r2SCAN meta-GGA predicts that Nb2TaN3 (space group P-6m2) (+3% biaxial strain in the (0001) plane, other dimensions held) has an avg. NN distance rNN of 2.265 angstrom, a shortest N–neighbor distance in the first coordination shell of 2.262 angstrom and a longest N bond length in the first coordination shell of 2.278 angstrom.

DFT (PBEsol) gives ordered Cd0.5Zn0.5O (space group Cm) (-1% biaxial strain in the (001) plane) an average volume per atom of 13.8 Å3/atom.

PBE+D3(BJ) gives BP (space group P-6m2) a heat of formation of 0.79 eV atom⁻¹. Experimentally, BP (F-43m) has a formation enthalpy of -115 kJ/mol (give or take 0.024, from β-rhombohedral boron and white phosphorus, at 298 K, by fluorine combustion calorimetry).

DFT (PBEsol) predicts that β-Si3N4 (at 9 GPa) has a me* of 0.49 m0. Measurements on Si3N4 (amorphous) find an electron mass of 0.5 m_e (film, approximate value).

DFT (PBE) gives ZnTiCSe (space group R3m) (on the lattice of ZnTiCS) an elastic constant C33 of 164.3 GPa and an elastic constant C44 of 11.74 GPa.

PET-OMat-S (machine-learned potential) gives Sn2CuAg5 (space group Pm) (remark: without LO-TO splitting) a highest Γ-point phonon frequency of 146 cm⁻¹.

RPBE predicts that YSi2VO8 (space group I-4m2) has a calculated bandgap energy of 0.75 eV.

DFT (PBE) predicts that NbScH2 (space group Pmmm) has a unit-cell parameter a of 3.069 angstrom, a unit cell dimension b of 3.089 angstrom, a cell parameter along the c axis of 4.916 angstrom, a volumetric mass density of 4.985 g/cm³, an avg. NN distance rNN of 1.949 angstrom and a shortest Sc–neighbor distance in the first coordination shell of 2.013 angstrom.

EAM (force field) predicts that NiPtCoAl (space group Pmmm) (+2% uniaxial strain along [001]) has an average volume per atom of 13.0 Å3/atom.

PBE+D3(BJ) predicts that SnPtS2Se2 (space group Pm) (+1.2% uniaxial strain along [010]) has a unit-cell parameter a of 6.400 angstrom, a unit cell dimension b of 3.753 angstrom, a cell parameter along the c axis of 10.70 angstrom, a volumetric mass density of 6.923 g/cm³, an avg. NN distance rNN of 2.539 angstrom and a shortest S–neighbor distance in the first coordination shell of 2.431 angstrom.

r2SCAN meta-GGA predicts that La2YAl3O9 (space group P-3m1) (-0.8% uniaxial strain along [11-20]) has a strain energy Es of 0.795 meV per atom and a longitudinal stress in uniaxial tension (+) or compression (−) of -3.029 GPa.

DFT (PBE) predicts that Er3Tb5Co2Pb2 (space group F-43m) has a heat of formation of -0.28 eV atom⁻¹.

DFT-LDA gives Mo6SbS8 (space group R-3) (+4.5% biaxial strain in the (0001) plane, other dimensions held) a calculated bandgap energy of 0.00 eV.

MACE-MPA-0 (machine-learned potential) predicts that HfGeO4 (space group P4/mmm) has a lowest optical phonon frequency at Γ (imaginary shown as negative) of -318.5 cm⁻¹.

PET-OMAD-S (machine-learned potential) gives MoVS5 (space group I4mm) (at 4 GPa) an average volume per atom of 26.7 Å3/atom.

DFT (PBE) gives GaCo4Ge3 (space group Pmc2_1) (at 4.5 GPa) an average volume per atom of 12.9 Å3/atom.